Calculations on zinc blende SnGe (at 4 GPa) with DFT-r2SCAN yield a bulk modulus of 73 GPa.

Calculations on LiNi$_2$Tl (P6$_3$/mmc) with SevenNet-l3i5 (machine-learned potential) yield a bulk modulus of 77 GPa.

Calculations on stishovite (SiO$_2$) (P4$_2$/mnm) with rigid-ion Morse (force field) yield a bulk modulus of 297 GPa. Experimentally, SiO2 (P42/mnm) has a bulk modulus of 308 GPa (Brillouin scattering).

With PET-OMAD-S (machine-learned potential), we obtain for WHfCSi (R3m) (remark: doubtful: it relaxed to a cell whose proportions differ from the given one's by over 8%) a bulk modulus of 186 GPa.